Calculated properties

With GW (G0W0@PBE), we obtain for BiAsSTe2 (R3m) (on the lattice of BiSbSTe2) a calculated lowest direct band-gap energy E_dir of 0.272 eV. Calculations on ordered Zr0.75Ti0.25N (#139) with PBEsol yield a N(E) within ~0.4 eV of EF of 0.382 states/eV per atom and an energy relative to the P4/mmm ordering of 3.013 meV per atom. With PBE, we obtain for rock salt LiCl (#225) a volume per atom of 17.2 A^3/atom. Experimentally, it has a volume of 17.00 Å³/atom (diffraction). With PBE, we obtain for CrZr3N4 (#166) a volume per atom of 11.3 A^3/atom. Calculations on YScSi2O7 (C2) (+2% biaxial strain in the (001) plane) with PBE yield a distance from silicon to the furthest atom in its first coordination sphere of 1.658 Å and a perpendicular strain ε⊥ along the (001) normal of -2.064 %. Calculations on ordered Cd0.25Mg0.75S0.625Se0.375 (#156) with PET-OMat-S (machine-learned potential) (remark: without LO-TO splitting) yield a highest optical phonon frequency at Γ of 378 cm⁻¹. Calculations on ScNbSe2Te2 (#187) with r2SCAN+D3(BJ) yield a volume per atom of 25.9 A^3/atom. With PET-OMat-S (machine-learned potential), we obtain for Ru4GeSi3 (Pm) a volume per atom of 14.0 A^3/atom. Calculations on HfWSe8 (#89) with PBE yield a volume per atom of 23.4 A^3/atom. With PBEsol, we obtain for Zr4Ti2NbN7 (#166) (+1% (0001) biaxial strain) a calculated VBM–CBM gap of 0.00 eV. Calculations on Mn3Fe3Sn2 (P-6m2) (-1.5% biaxial strain in the (0001) plane) with r2SCAN yield a net spin moment of 2.03 μ_B/atom. Calculations on Y2PdInSn4 (#123) with PBEsol yield a volume per atom of 22.9 A^3/atom. Calculations on Sc2Sb2S3Te3 (Cm) with PBEsol yield a hole eff. mass (directional harmonic avg.) of 0.258 m0. Calculations on CuPt-type In0.5Al0.5P (+0.75% [11-20] uniaxial strain) with LDA (remark: doubtful: it includes the strain energy of another functional's geometry) yield an E(ε) − E(0) of 2.357 meV per atom. With PBE, we obtain for SrCaPt3O8 (#160) (-2.4% [11-20] uniaxial strain) an average transverse strain of 0.840 %. With r2SCAN, we obtain for AgAlPt2F12 (P-1) a formation enthalpy of -2.05 eV atom⁻¹. Calculations on CoAuAg2 (#25) with PET-OMat-S (machine-learned potential) (remark: without LO-TO splitting) yield a highest optical phonon frequency at Γ of 186 cm⁻¹. Calculations on ordered In0.25Al0.75As0.75Sb0.25 (#46) (same cell size and shape as GaAl3As3Sb) with PBE yield a calculated VBM–CBM gap of 0.83 eV. With revPBE, we obtain for FeCoNi2 (F-43m) (at 9 GPa) a N(E) within ~0.2 eV of EF of 1.061 states/eV per atom, an average band velocity magnitude at EF of 2.290 10⁵ m/s, a spin polarization ratio near the Fermi energy of -69.96 % and a largest on-site spin moment of 2.745 μB. Calculations on ordered Zr1.5Ti0.5O3S (#6) with SevenNet-l3i5 (machine-learned potential) yield a volume per atom of 14.8 A^3/atom. With LDA, we obtain for BiSbTe4 (#187) a calculated VBM–CBM gap of 0.00 eV. With PBEsol, we obtain for hexagonal diamond Sn (#194) a G_VRH of 22.71 GPa, an isotropic Young's modulus in the Voigt–Reuss–Hill (VRH) scheme of 57.76 GPa, an elastic stiffness c11 of 75.45 GPa, an elastic stiffness c12 of 29.44 GPa, an elastic stiffness c13 of 20.33 GPa and an elastic stiffness c33 of 88.32 GPa. As measured, Sn (I41/amd) has a Young's modulus of 44.3 GPa (tensile). As measured, Sn (tetragonal, I41/amd) has a shear modulus of 18.4 GPa. With r2SCAN, we obtain for TiTa7Al2C6 (#156) (-0.5% (0001) biaxial strain) a volume per atom of 12.6 A^3/atom. Calculations on LuYSc2O6 (#44) with r2SCAN yield a calculated lowest direct band-gap energy E_dir of 4.018 eV.